formula	space group	system	theory	volume [Å³ per atom]	experiment
Na2SrSiS4	P-42c	-	r2SCAN	25.9	-
AlCuLa2	P4/mmm	uniaxial [001] strain of -1%	vdW-DF-cx	24.8	-
In2S3	R-3c	-	rev-vdW-DF2	22.8	volume = 21.83 Å³/atom (diffraction)
VWS2Se2	P3m1	under biaxial strain of +3% in the (0001) plane	PBE+D3(BJ)	19.1	-
cubic germanium(II) telluride	Fm-3m	-	LDA	25.5	volume = 27.27 Å³/atom (diffraction)
Fe4YLa3O12	Im-3m	-	PET-OMat-S (machine-learned potential)	12.2	-
ordered Ge0.4375Si0.5625	Pm	under biaxial strain of +1.2% in the (010) plane	PET-OMat-S (machine-learned potential)	22.1	-
CrMn2O4	C2/c	-	MACE-MPA-0 (machine-learned potential)	11.7	-
ordered Ga0.75Al0.25N	Cm	under biaxial strain of -1% in the (001) plane	GFN1-xTB (tight binding)	12.7	-
Cs2CrCl4 (dicesium chromium tetrachloride)	I4/mmm	under biaxial strain of +1% in the (001) plane	SevenNet-l3i5 (machine-learned potential)	33.0	-
VNbTi2Si4	Pmm2	-	PET-OMat-S (machine-learned potential)	14.8	-
NiCoGe2	Pmc21	under biaxial strain of -1.5% in the (100) plane	PBE	13.4	-
beta-carborundum	-	under biaxial strain of +2% in the (111) plane	EDIP (force field)	10.7	unstrained SiC (F-43m): volume = 10.35 Å³/atom (diffraction)
GeSi11	P3m1	-	PBEsol	20.2	-
Sn2ZnCaLi4	R-3m	-	vdW-DF-cx	19.4	-
VTa2N3	P-6	-	MACE-MPA-0 (machine-learned potential)	10.5	-